Simulation summary

compound  symmetry  system  observed  functional  volume [Å³ per atom]
CuPt7Sn8Te8  P1  -  -  r2SCAN+rVV10  23.5
InMo2O4  P-1, no. 2  -  -  r2SCAN+rVV10  14.0
As17Co4Zr16  P-3m1, no. 164  -  -  DFT-r2SCAN  19.3
Ca3Cd7(OH)10Cl10  P3m1  -  -  HSE06+D3  14.8
thulium oxyselenide  P-3m1, no. 164  -  -  DFT-r2SCAN  16.3
BaCu2Se2SiTe2  P3121, no. 152  -  -  r2SCAN+rVV10  26.7
ordered Sr0.5Ca0.5Se0.5S0.5  R3m, no. 160  -  -  HSE06+D3  25.5
BePtZr  Pnma, no. 62  -  -  DFT-r2SCAN  15.1
Au4Ba6Ca5Si2  Amm2, no. 38  spin-restricted  -  DFT-r2SCAN  34.6
Ca16NiS15  Im-3m, no. 229  -  -  DFT-r2SCAN  23.1
Bi8InSe12  P-3m1, no. 164  -  -  r2SCAN+rVV10  30.0
Mn2TiO5  C2/c  -  -  DFT-HSE06  10.6
KMoO6Ta  P2, no. 3  -  -  DFT-HSE06  13.4
Pd3Se  Cmcm, no. 63  -  -  DFT-r2SCAN  16.7
Cs4B5C25  Amm2  -  -  DFT-r2SCAN  14.9
Cu2MnP2  P-3m1, no. 164  -  -  DFT-r2SCAN  14.4
PtTa4Zn2  I4/mmm, no. 139  -  -  DFT-r2SCAN  16.5
BePTb  P63/mmc, no. 194  -  -  DFT-r2SCAN  15.9
BaSSeSn  P21/c, no. 14  -  -  r2SCAN+rVV10  31.1
CoPPt5  P4/mmm, no. 123  -  -  DFT-r2SCAN  14.9
La7Nb16N32  Pm  -  -  DFT-r2SCAN  12.8
L12 NbRh3  -  -  volume = 14.34 Å³/atom (diffraction)  DFT-r2SCAN  14.4
Ge4Te5  P-3m1  -  -  r2SCAN+D4  27.4
BiKSe2  R-3m, no. 166  -  volume = 30.22 Å³/atom (298 K, diffraction)  DFT-r2SCAN  30.6
B3GePt8  P-3m1, no. 164  -  -  DFT-r2SCAN  14.1
Li2LaOs2O7  Cmc21  -  -  DFT-r2SCAN  11.4
AlCuN4Si2  Pc, no. 7  -  -  DFT-r2SCAN  9.9
K8Ba8Nb8TeS31  Pm  -  -  HSEsol  28.4
Ba6O26Sr6Tl  P-1, no. 2  -  -  DFT-r2SCAN  15.9
CsSr5N10  P4/nmm  -  -  r2SCAN+rVV10  18.2
Au3Be2Cu6Zn4  C2/m, no. 12  -  -  DFT-r2SCAN  12.9
Ni6O9Sc2  P-31m, no. 162  -  -  r2SCAN+U  10.0